According to SevenNet-l3i5 (machine-learned potential), A15 Ta3Ge has a V/N of 17.2 Å³/atom.
At the HSE06 level, MoSnO4 [No. 198] shows a V/N of 18.0 Å³/atom.
According to PBEsol, NbW [No. 65] (under an applied pressure of 5 GPa) has a V/N of 16.1 Å³/atom.
At the r2SCAN level, cinnabar HgTe ((11-20)-plane biaxial strain: +1%) shows a V/N of 33.3 Å³/atom. As measured, unstrained HgTe (F-43m) has a volume of 34.01 Å³/atom (diffraction).
According to r2SCAN, TaAgNiCu [I-4m2] has a V/N of 14.1 Å³/atom.
According to PBEsol, WZnAl2 [I-4m2] (at 10 GPa) has a V/N of 13.6 Å³/atom.
At the PET-MAD-S 1.6 (machine-learned potential) level, RbBe4As3 [No. 123] shows a V/N of 17.9 Å³/atom.
At the PBEsol level, GaAl3P3Sb [Cm] (at 4 GPa) shows a V/N of 21.3 Å³/atom.
According to AM05, CdLaCuGa2 [I-4m2] has a V/N of 19.9 Å³/atom.
At the PET-OMat-S (machine-learned potential) level, rhombohedral BiAlO3 shows a V/N of 11.4 Å³/atom.
According to GAM, SnSiGe2 [No. 160] has a V/N of 26.6 Å³/atom.
At the HSE06+D3 level, AgAuN4Te2 [No. 2] shows a V/N of 28.1 Å³/atom.
At the PBEsol level, BaAuCdGe2 [I-4m2] shows a V/N of 22.9 Å³/atom.
At the r2SCAN level, Au2Sn [Cmc21] shows a V/N of 20.9 Å³/atom.
At the OFR2 level, TaNbCN [No. 51] shows a V/N of 10.8 Å³/atom.
According to r2SCAN, Na4Ag2Br3Cl3 [No. 38] has a V/N of 23.6 Å³/atom.